According to GGA-PBE, monoclinic O6SiSnZr (space group P2) (remark: doubtful) has a hole mass (harmonic mean over directions) of 3.140 m_e.
According to GGA-PBE, tetragonal ordered Ba0.5Sr0.5Hf0.5Ti0.5O3 (space group P4/nmm) ((001) biaxial strain, ε = -0.75%) has a calculated smallest direct gap of 1.820 eV.
At the RPBE level, trigonal C2SiTi (space group P3m1) ((0001) biaxial strain, ε = +0.75%) (remark: doubtful) shows a mean electron effective mass of 0.26 m_e.
According to LDA, a freestanding sheet of BrOY (at the lattice parameters of SbOBr) has an electron affinity of 2.96 eV.
According to r²SCAN, PbSi2N4 (space group P21/m) has a density of 5.859 g/cm³, a mean distance to the nearest neighbour of 1.778 Å, a lattice constant a of 8.092 Å, a lattice constant b of 3.080 Å, a lattice constant c of 8.300 Å and a β of the conventional cell of 118.9 °.
According to r²SCAN, monoclinic ordered Ta0.4Nb0.6As (space group C2/m) has a mean distance from the As site to its 6 nearest neighbours of 2.709 Å.
According to GGA-PBE, monoclinic C5Mo6 (space group C2/m) (ε_biax = +1.6% in the (001) plane, all other strains zero) has a density of states within about 0.4 eV of the Fermi level of 0.610 states/eV per atom, an energy relative to the unstrained cell of 7.513 meV/atom and a mean in-plane stress, positive in tension of 6.241 GPa.
At the GGA-PBEsol level, monoclinic Ag3P7Sn (space group P2_1/m) ((001) biaxial strain, ε = +2%) shows a volume of 20.0 Å³/atom. Experiment gives unstrained Ag3P7Sn (P21/m) a volume of 19.82 Å³/atom (diffraction).
At the rSCAN level, LaGe2TaO8 (space group I-4m2) (on the lattice of LaSi2TaO8) shows a calculated smallest direct gap of 4.106 eV.
At the GFN1-xTB (tight binding) level, trigonal S4Se4TaW3 (space group P3m1) shows a density of states within about 0.4 eV of the Fermi level of 0.286 states/eV per atom.
According to MACE-MPA-0 (machine-learned potential), monoclinic Mg3PbSe2Te2 (space group Cm) (remark: without LO-TO splitting) has a highest zone-center phonon frequency of 260 cm-1.
According to rev-vdW-DF2, monoclinic Mo3O12Te (space group Pm) (remark: doubtful) has a density of states within about 0.4 eV of the Fermi level of 0.093 states/eV per atom.
At the LDA level, hexagonal NbS4W (space group P-6m2) shows a density of states within about 0.2 eV of the Fermi level of 0.425 states/eV per atom.
According to r²SCAN, tetragonal GeVZn2 (space group P4/mmm) has a net magnetic moment of 0.42 μB/atom.
At the GGA-PBEsol level, L12 FeNi3 (ε_biax = +2.4% in the (001) plane, all other strains zero) shows a mean distance to the nearest neighbour of 2.495 Å, a shortest distance from Fe to its first shell of neighbours of 2.495 Å and a longest distance from Fe to its first shell of neighbours of 2.525 Å.
According to LDA, rhombohedral Sb2Te3 (space group R-3m) has a volume of 30.5 Å³/atom. When Sb2Te3 (R-3m) is measured, the volume is 31.24 Å³/atom (diffraction).